Computed values

| compound | symmetry | theory | remark | result | observed |
|---|---|---|---|---|---|
| orthorhombic PdLi | Pnma | r2SCAN | - | E_form -0.33 eV atom⁻¹ | - |
| triclinic Mo₃Nb₈OsO₃₂ | P1 | HSE06 | the magnetic order is undecided | total magnetic moment per atom 0.05 μ_B/atom | - |
| GdBi17Te17Se18S | Cm | r2SCAN+rVV10 | - | density ρ 7.02 g/cm3; energy above the convex hull of competing phases 67 meV/atom; crystal binding energy relative to isolated atoms 2.98 eV atom⁻¹ | - |
| monoclinic Hf₄PbC₃Bi | P2/m | r2SCAN | - | bulk modulus B0 68 GPa | - |
| AgMgSiTe3 | C2/m | r2SCAN+rVV10 | - | V/N 29.2 A^3/atom | - |
| orthorhombic sodium metabismuthate | Pnma | r2SCAN | - | density ρ 7.20 g/cm3; energy above the convex hull of competing phases 33 meV/atom; crystal binding energy relative to isolated atoms 3.62 eV atom⁻¹ | NaBiO3 (R-3): density 6.5 g/cm³ (given as relative density) |
| rhombohedral bismuth(II) oxide | R3̄m | r2SCAN+rVV10 | - | exfoliation energy 33.0 meV/Å^2; exfoliation energy without dispersion correction 5.9 meV/Å^2 | - |
| tetragonal CaB₂C₂ | I4/mcm | r2SCAN | - | V/N 10.6 A^3/atom | - |
| Hf4NbC4N | Imm2 | r2SCAN | - | E_form -1.21 eV atom⁻¹ | - |
| cubic vanadium(II) phosphate | P4₃32 | r2SCAN | - | density ρ 4.26 g/cm3; energy above the convex hull of competing phases 69 meV/atom; crystal binding energy relative to isolated atoms 5.76 eV atom⁻¹ | - |
| cubic PdBe₂₆S₂₇ | F4̄3m | HSE06 | - | calculated energy band gap 0.35 eV | - |
| cobalt(II) aluminate spinel | - | r2SCAN+U+rVV10 | without LO-TO splitting | maximum zone-center phonon frequency (no LO-TO splitting) 790 cm⁻¹ | highest zone-centre phonon 751 cm⁻¹ (powder, Raman) |
| trigonal Sc₂Cs₅Te₄ | P3̄m1 | r2SCAN+rVV10 | - | density ρ 3.97 g/cm3; crystal binding energy relative to isolated atoms 3.06 eV atom⁻¹; density of states at the Fermi level 0.454 per eV per atom | - |
| RbWO3 | Pm-3m | r2SCAN+rVV10 | - | bulk modulus B0 226 GPa | - |
| triclinic NaTi₇V₇O₂₈S | P1 | r2SCAN+U | - | bulk modulus B0 105 GPa | - |
| orthorhombic terbium sesquiselenide | Fddd | r2SCAN+rVV10 | - | density ρ 6.38 g/cm3 | - |
| trigonal Ga₈In₉Cu₁₈SbO₃₆ | P3̄m1 | r2SCANh | - | E_form -1.35 eV atom⁻¹ | - |
| orthorhombic Ba₄GeTe₂ | Pbam | r2SCAN+rVV10 | - | density ρ 4.73 g/cm3; energy above the convex hull of competing phases 57 meV/atom; crystal binding energy relative to isolated atoms 4.00 eV atom⁻¹ | - |
| trigonal Pb₂BaF₆ | P3̄m1 | PET-MAD corrected by r2SCAN+U, by classical dynamics | - | activation energy for F diffusion in the perfect crystal from MD with a DFT-corrected potential 0.27 eV; log₁₀ D*_F (800 K, perfect crystal, MD with DFT-corrected potential, value or upper limit) -4.86 cm²/s; log F-ion conductivity (or upper bound) of the defect-free crystal at 800 K 0.25 log₁₀ of S/cm | - |
| orthorhombic Sn₈PaCr₈As₇O₄₈ | Cmm2 | r2SCAN+U | - | density ρ 6.28 g/cm3; energy above the convex hull of competing phases 48 meV/atom | - |
| rhombohedral Fe₆WTa₆ | R3̄m | r2SCAN | - | density ρ 13.96 g/cm3; energy above the convex hull of competing phases 2 meV/atom; crystal binding energy relative to isolated atoms 6.53 eV atom⁻¹; density of states at the Fermi level 0.56 per eV per atom | - |
| tetragonal AlZnPt₂ | P4/mmm | r2SCAN+rVV10 | - | E_form -0.85 eV atom⁻¹ | - |
| tetragonal CuRhMg₂Sb₂ | I4̄2d | r2SCAN+rVV10 | - | E_form -0.46 eV atom⁻¹ | - |
| Al4SiCN4 | R3m | HSEsol | - | V/N 10.2 A^3/atom | - |